Computed values

At the r2SCAN level, Ho2Pd2Pb (P4/mbm) shows an average volume per atom of 22.0 Å³ per atom. Experimentally, it has a volume of 21.76 Å³/atom (diffraction).
At the r2SCAN level, MoMnB2 (I41md) shows a D_calc of 7.48 g/cm3, an energy above the convex hull of competing phases of 28 meV atom⁻¹, a cohesive energy per atom of 5.78 eV atom⁻¹ and an electronic DOS g(EF) of 0.34 per eV per atom.
At the PBE level, Ba3Mn(CN)3 (P63/m) shows a highest magnetic moment on any atom of 0.81 Bohr magnetons, a μ0M of 0.00 T, an absolute DOS spin polarization at EF of 0.0 % and a FM stabilisation energy against the most favourable competing order of -22 meV per magnetic atom.
At the r2SCAN level, IrB (P-6m2) shows a D_calc of 15.67 g/cm3, an energy above the convex hull of competing phases of 46 meV atom⁻¹, a cohesive energy per atom of 6.87 eV atom⁻¹ and an electronic DOS g(EF) of 0.41 per eV per atom.
At the PBE level, Nb2CS2 (P63/mmc) shows a formation energy from the elements of -0.89 eV atom⁻¹.
At the r2SCAN level, NdCu2Ga2 (I4/mmm) (remark: 4f moments left out) shows a net spin moment of 0.00 μB per atom.
According to DD-r2SCANH with spin-orbit coupling, SrBeSiO4 (P63) has a theoretical band gap Eg of 8.59 eV.
At the r2SCAN level, AlCrVO7 (P21) shows an average volume per atom of 14.3 Å³ per atom.
At the r2SCAN level, LuZnGaO4 (R3m) shows a D_calc of 7.42 g/cm3, an energy above the convex hull of competing phases of 40 meV atom⁻¹ and a cohesive energy per atom of 5.44 eV atom⁻¹.
At the PBE level, BiInS3 (Pnma) shows a formation energy from the elements of -0.46 eV atom⁻¹.
According to r2SCAN, Zr3Cu4Ge4 (Immm) has a theoretical band gap Eg of 0.00 eV.
According to PBE, BaRu2P2 (I4/mmm) has a net spin moment of 0.00 μB per atom.
At the HSE06 level, FeCrF6 (P21/c) shows a formation energy from the elements of -2.87 eV atom⁻¹.
At the PBE level, Cs2OsO2Cl4 (C2/m) shows a formation energy from the elements of -1.35 eV atom⁻¹.
According to r2SCAN, Sc2Bi (I4/mmm) has a highest magnetic moment on any atom of 0.67 Bohr magnetons, a μ0M of 0.26 T, an absolute DOS spin polarization at EF of 44 % and a FM stabilisation energy against the most favourable competing order of 16 meV per magnetic atom.
According to r2SCAN, MgSO4 (I41/amd) has a net spin moment of 0.00 μB per atom.